DFT results

Formula; Symmetry; Case; Theory; Cell volume per atom [A^3/atom]; observed
Tl2BiO5; C2/c; -2.25% uniaxial strain along [100]; r2SCAN meta-GGA; 15.2; -
Ti2CoAg; I4/mmm; -; DFT (PBEsol); 14.7; -
Hg5Se4Te; R3m; +1.5% biaxial strain in the (0001) plane; AM05; 31.8; -
Cu2TlAlSe4; #39; -; DFT (PBEsol); 23.3; -
CaAuAs; #187; -2.4% strain applied along the [1-100] axis; r2SCAN meta-GGA; 22.6; -
Cu2SnAs2; #122; -; PBEsol+D3; 19.9; -
SiBiTe3; #148; -; rev-vdW-DF2; 33.3; -
corundum-type V2O3; R-3c; +1% biaxial strain in the (11-20) plane; MS-B86bl; 10.4; unstrained V2O3 (R-3c): volume = 9.86 Å³/atom (diffraction)